| compound | space group | experimental value | method | remark | result |
|---|---|---|---|---|---|
| Hf3Rh2IrBi3 | I-4m2 | - | DFT-PBE | - | net magnetic moment 0.00 μB per atom |
| trilithium tantalate | I-42m | Li3TaO4 (alloy, Fm-3m): band gap 4.65 eV | DFT-HSE06 | - | calculated band gap 6.96 eV |
| BaSb2 | P21/m | - | DFT-r2SCAN | - | volume 36.2 Å³ per atom |
| Sm3MnPO3Te | P4/nmm | - | DFT-r2SCAN | 4f moments left out | net magnetic moment 0.00 μB per atom |
| Er6AcIr2Po2 | Imm2 | - | DFT-r2SCAN | - | formation energy -0.92 eV per atom |
| Mg3BePo4 | I-42m | - | HSEsol | - | volume 32.9 Å³ per atom |
| KAlS2 | Pna21 | - | HSEsol | - | volume 24.9 Å³ per atom |
| BaIn2Po4 | I422 | - | the RPA on the volume (on PBEsol's orbitals) | - | volume by the RPA 38.86 Å³ per atom |
| Ba2NCl | R-3m | - | the RPA on the volume (on PBEsol's orbitals) | - | volume by the RPA 27.51 Å³ per atom |
| Na4Al3Ti3O12Cl | P-43n | - | DFT-r2SCAN | - | formation energy -2.94 eV per atom |
| Sr2MnGaO5 | Cmc21 | Sr2MnGaO5 (Ima2): ordered moment 3.16 μB (for Mn, neutron powder diffraction) | DFT-r2SCAN | - | largest atomic moment 3.16 μB; magnetisation 0.00 T; lead of parallel spins over the best other order -36 meV per magnetic atom |
| Bi4O5Se | C2/m | - | DFT-PBEsol | - | formation energy -1.10 eV per atom |